NiPd [R-3m]; r2SCAN meta-GGA; theoretical electronic band gap 0.00 eV
Sr2Sb2O2S3 [C2/m]; GW (G0W0 from r²SCAN); theoretical electronic band gap 1.93 eV; vs experimental value: Sr2Sb2O2S3 (P21/c): band gap 2.44 eV (powder, diffuse reflectance)